Calculated properties

Q: What does r2SCAN give for ZrNbRh6 (P6_3/mmc, hexagonal)?
A: The calculated band gap E_g is 0.00 eV.

Q: What does r2SCAN give for Na2GaIO6 (R3, rhombohedral)?
A: The formation enthalpy is -1.39 eV/atom.

Q: What does RPBE give for Nb3SeS4 (P3m1, trigonal) (remark: on (0001))?
A: The DFT-RPBE potential of zero charge (pzc) is 1.30 V and the electrochemical double layer capacitance per unit area at the RPBE level is 11.4 μF/cm².

Q: What does r2SCAN+D4 give for Ta4TeSe7S (P3m1)?
A: The D_calc is 6.80 g cm⁻³, the energy relative to competing phases is 197 meV per atom and the electronic density of states at the Fermi level N(E_F) is 0.45 per eV per atom.

Q: What does r2SCAN+rVV10 give for CsTi3Pb2Bi3 (P-3m1)?
A: The formation enthalpy is -0.30 eV/atom.

Task: estimate the r2SCAN result for the (114) Zn3CoSe4 surface (P-4m2, tetragonal).
Answer: E_surf 0.49 J/m2

Q: What does r2SCAN give for GdMg11Si12O35N (Pm, monoclinic)?
A: The D_calc is 4.43 g cm⁻³, the energy relative to competing phases is 287 meV per atom and the crystal binding energy relative to isolated atoms is 5.82 eV/atom.

Q: What does HSE06 give for Bi3RhNb11WO36 (P1, triclinic)?
A: The calculated band gap E_g is 3.26 eV.

Task: estimate the r2SCAN+rVV10 result for BiGaHf2Ti4O16 (P2/c, monoclinic).
Answer: volume 10.7 Å³/atom

Task: estimate the r2SCAN result for the (10-18) Ti2BN surface (P6_3/mmc, hexagonal).
Answer: E_surf 2.60 J/m2

In experiments on BaRuO3 (3C cubic perovskite, Pm-3m), the saturation moment per atom is 0.16 μB.
Q: What does r2SCAN give for BaRuO3 (Pmn21)?
A: The maximum local moment m_max is 0.69 μ_B, the saturation magnetic polarisation J_s is 0.00 T and the E(lowest non-FM order) − E(FM) is -29 meV per magnetic atom.

Q: What does PBEsol give for BaPdZn (P4/nmm, tetragonal)?
A: The D_calc is 6.87 g cm⁻³ and the electronic density of states at the Fermi level N(E_F) is 0.44 per eV per atom.